Calculated properties

Compound	Symmetry	System	Functional	Remark	Result	experimental value
CaSrO4(100) surface	No. 97	4.9 Å thick film	GGA-PBE	-	conduction band minimum below the vacuum level 1.68 eV	-
GaAl4P5	No. 82	Se-for-P substitution (SeP) (next to 4 Al), 1 of 15 replaced	LDA	-	substitution energy E_sub 0.49 eV	-
SiO2	I-4	(110) surface, 6.3 Å film	optB88-vdW	-	calculated bandgap energy 3.49 eV	bulk SiO2 (phase not stated): band gap = 9.0 eV (300 K)
SnGe2SeTe2(11-20) surface	No. 156	8.4 Å thick film	r²SCAN	-	conduction band minimum below the vacuum level 4.05 eV	-
ScNbSi2(010) surface	No. 26	5.2 Å thick film	GGA-PBE	-	surface energy 1.92 J/m^2	-
CrNbO4(110) surface	No. 109	4.7 Å thick film	GGA-PBE	-	magnetic moment 0.50 μ_B/atom	-
In2Al2P2SbAs	No. 6	-	GGA-PBE	-	mass density 4.241 g/cm^3; average distance from each atom to its closest neighbor 2.478 Å; mean separation ⟨d⟩ between arsenic and its 4 closest neighbors 2.576 Å; mean separation ⟨d⟩ between antimony and its 4 closest neighbors 2.688 Å	-
MoSSe	No. 187	Te-for-S substitution (TeS), 1 of 8 replaced	LDA	-	calculated largest energy gap near the Fermi level 0.619 eV; calculated ε(lowest unoccupied) − ε(highest occupied) 0.619 eV	MoSSe (P3m1): band gap = 1.96 eV (film, 1 layer, 13 K, scanning tunnelling spectroscopy)
B19 MoPt(100) surface	-	6.8 Å thick film	MEAM (force field)	-	surface energy 2.29 J/m^2	-
Sn2S3Se	No. 6	two-dimensional (2D) nanosheet, 2 ML	HSE06@PBE	-	valence band maximum below the vacuum level 6.72 eV	-
CoAgAl2(110) surface	No. 123	6.1 Å thick film	GGA-PBE	-	surface energy 1.43 J/m^2	-
PbSn	No. 8	-	GGA-PBEsol	-	average DOS within approximately ±0.4 eV of the Fermi level 0.210 states/eV per atom	-
InGa2Se3	No. 8	two-dimensional (2D) nanosheet, 1 ML	rev-vdW-DF2	doubtful	valence band maximum below the vacuum level 5.98 eV	-
SnGe(10-10) surface	No. 164	film thickness: 3.7 Å, termination: H	GGA-PBEsol	-	excess energy per unit surface area vs. the bulk and free H2 molecules 0.280 J/m^2	-
InAlNSb	No. 156	-	GGA-PBEsol	doubtful	mean Fermi velocity ⟨vF⟩ 4.004 10⁵ m/s	-
In2AlAs2Sb	No. 44	neutral Al vacancy (VAl), vs. pure elements, 30 atoms/cell	LDA	doubtful: it includes the strain energy of another functional's geometry	formation energy E_f 3.32 eV	-
ferroelectric orthorhombic ZrO2(100) surface	-	8.0 Å thick film	HSE06@PBE	doubtful: the cells may differ in a second way, such as a distortion that only some of them made, so their differences needn't come from the stated change	conduction band minimum below the vacuum level 2.79 eV	ZrO2 (phase not stated): electron affinity = 2.07 eV
SnGeSe2	No. 11	two-dimensional (2D) nanosheet, 1 ML	HSE06@PBE	-	calculated bandgap energy 1.23 eV	-
CaMgRb2F6	No. 225	-	GGA-PBEsol	doubtful: it includes the strain energy of another functional's geometry	heat of formation -3.39 eV/atom	-
thortveitite (Sc2Si2O7)	-	(110) face, 10.2 Å thick film	GGA-PBEsol	-	average distance from each atom to its closest neighbor 1.712 Å; distance between the top and bottom atomic planes of the slab 9.259 Å; minimum distance between any two atoms 1.618 Å	-
GaN	-	(110) film, about 10 Å thick, with In for the outermost Ga	GGA-PBEsol	-	conduction band minimum below the vacuum level 4.57 eV	-
β-Y2Si2O7	C2/m	Ge substituting for Si, 1 in 6	GGA-PBE	doubtful: it includes the strain energy of another functional's geometry	substitution energy E_sub 3.86 eV	-
InI	-	(001)-oriented film, thickness ~12 Å, Au replacing the outermost In atoms	RPBE+D3	-	conduction band minimum below the vacuum level 3.96 eV	-
Mg4Se3Te	Cm	(010) surface, 4.3 Å film	HSE06+D3(BJ)	-	calculated Eg (direct) 3.884 eV	-
TiAl	P-6m2	(11-20) surface, 10.0 Å film	GGA-PBEsol	-	WF 3.51 eV	-
YScGaN3	No. 156	Pb-for-Ga substitution (PbGa), 1 of 4 replaced	GGA-PBEsol	-	cell length a 3.252 Å; lattice parameter c 7.851 Å; average of the 6 shortest interatomic distances from the doping site 2.296 Å; relative variation of the volume per atom 3.329 %	-
chalcopyrite MgSiAs2(110) surface	No. 122	10.5 Å thick film	HSEsol	-	conduction band minimum below the vacuum level 4.15 eV	-
Al2InGa3As6	P31m	-	GGA-PBEsol	-	mean atomic volume 23.8 Å³ per atom	-
ferroelectric LiTaO3(11-20) surface	-	5.2 Å thick film	GGA-PBE	-	valence band maximum below the vacuum level 6.32 eV	-
AlTaO4	No. 13	-	r²SCAN	-	mean atomic volume 10.1 Å³ per atom	AlTaO4 (C2/m): volume = 11.73 Å³/atom (diffraction)
Hf2WTiC4	C2/m	(010) surface, 7.9 Å film	GGA-PBEsol	-	WF 3.82 eV	-
In2Al6As5N3	No. 6	-	PET-MAD-S 1.6 (machine-learned potential)	-	mean atomic volume 18.3 Å³ per atom	-